First-principles data

monoclinic Mg$_2$Cd$_3$SeTe$_4$ [Cm], -1.5% uniaxial strain along [010] by PBE0@PBE => computed VBM–CBM gap 2.4 eV
TiSnZrSe6 [Cm] by PBE+D3(BJ) => DOS within ~0.2 eV of E$_F$ 0.224 states/eV per atom
monoclinic Al$_6$N$_3$PAs$_2$ [Cm], -3% uniaxial strain along [001] by DFT-PBEsol => a-axis lattice constant 13.32 Å, cell length b 3.525 Å, cell length c 7.972 Å, volumetric mass density 3.533 g/cc, avg. NN distance r$_{NN}$ 2.029 Å, shortest N–X distance (X in the first shell) 1.882 Å
triclinic Na$_2$LiNi$_3$O$_6$ [P-1] by DFT-HSE06 => largest single-site spin moment (m$_{max}$) 0.883 μ_B
monoclinic Al$_4$PAsSb$_2$ [Pm] by PET-OMat-S (machine-learned potential) => average volume per atom 26 Å^3/atom
tetragonal Ag$_2$AlInTe$_4$ [I-4], +1.6% biaxial strain in the (001) plane by HSE06@PBE => computed VBM–CBM gap 1.3 eV
GaPb3 [Fm-3m] by DFT-PBE (remark: doubtful) => mean Fermi speed 9.445 10⁵ m/s
monoclinic Zr$_2$WAlN$_4$ [Cm] by DFT-r2SCAN => volumetric mass density 8.400 g/cc, avg. NN distance r$_{NN}$ 2.085 Å, a-axis lattice constant 11.84 Å, cell length b 2.998 Å, cell length c 5.312 Å, conventional unit-cell parameter β 109.5 deg
MgO [F-43m] by PET-OMat-S (machine-learned potential) => average volume per atom 12 Å^3/atom [measured: MgO (Fm-3m): volume = 9.34 Å³/atom (diffraction)]
LaYRu6Sn4 [P6/mmm] by DFT-r2SCAN => net magnetic moment μ 0.3 μ_B/atom
rhombohedral Ga$_3$Al$_2$Sb$_4$As [R3m] by r2SCAN+SOC (remark: doubtful) => DOS within ~0.2 eV of E$_F$ 0.018 states/eV per atom
monoclinic ZrMo$_2$Cr [P2/m] by DFT-PBEsol => average volume per atom 16 Å^3/atom
cubic diamond (C), at 4 GPa by DFT-PBEsol (remark: without LO-TO splitting) => highest-frequency Γ mode without LO–TO splitting 1316 1/cm [measured: C (diamond, Fd-3m) at ambient pressure: highest zone-centre phonon = 1332 cm⁻¹ (single crystal, T2g, Raman)]
hexagonal TaCrN$_2$ [P-6m2], at 6 GPa by revTPSS => DOS within ~0.2 eV of E$_F$ 0.603 states/eV per atom, mean Fermi speed 2.032 10⁵ m/s, spin polarization P close to the Fermi level 78.89 %, largest single-site spin moment (m$_{max}$) 0.865 μ_B
tetragonal TaSi [I4$_1$md] by WC => DOS within ~0.2 eV of E$_F$ 0.831 states/eV per atom, mean Fermi speed 2.449 10⁵ m/s
Ta2NbMo2C5 [I4/mmm], -3% biaxial strain in the (001) plane, other dimensions held by DFT-PBE => avg. NN distance r$_{NN}$ 2.150 Å, shortest Mo–X distance (X in the first shell) 2.149 Å, first-shell Mo bond distance (max.) 2.246 Å
rhombohedral Na$_2$HfMoO$_6$ [R3] by LAK (remark: doubtful: it includes the strain energy of another functional's geometry) => ΔH$_f$ -2.7 eV atom⁻¹
rhombohedral TiNbN$_2$ [R-3m] by DFT-PBEsol => DOS within ~0.2 eV of E$_F$ 0.418 states/eV per atom, mean Fermi speed 7.406 10⁵ m/s, relative energy E$_{rel}$ (reference: Pmm2 structure) -122.8 meV per atom
hexagonal ZrWS$_4$ [P-6m2], +2% biaxial strain in the (0001) plane by PBE+D3(BJ) => a-axis lattice constant 3.395 Å, cell length c 11.98 Å, volumetric mass density 5.601 g/cc, avg. NN distance r$_{NN}$ 2.501 Å, shortest S–X distance (X in the first shell) 2.465 Å, first-shell S bond distance (max.) 2.536 Å
rhombohedral Hf$_2$Nb$_2$VC$_5$ [R3m] by PET-MAD-S 1.6 (machine-learned potential) (remark: without LO-TO splitting) => highest-frequency Γ mode without LO–TO splitting 681 1/cm
V$_5$B$_2$Si T2 phase, +3% uniaxial strain along [110], other dimensions held by DFT-r2SCAN => avg. NN distance r$_{NN}$ 2.195 Å, shortest V–X distance (X in the first shell) 2.241 Å, first-shell V bond distance (max.) 2.677 Å
WS$_2$, freestanding sheet by DFT-PBEsol => in-plane ⟨Y$_{2D}$⟩ 146.9 N/m
rock-salt HgS [Fm-3m], at 6 GPa by DFT-PBEsol => DOS within ~0.2 eV of E$_F$ 0.450 states/eV per atom, mean Fermi speed 5.881 10⁵ m/s
AlBNAs [P-6m2] by PET-MAD-S 1.6+D3(BJ) (machine-learned potential) => bulk elastic modulus 75 GPa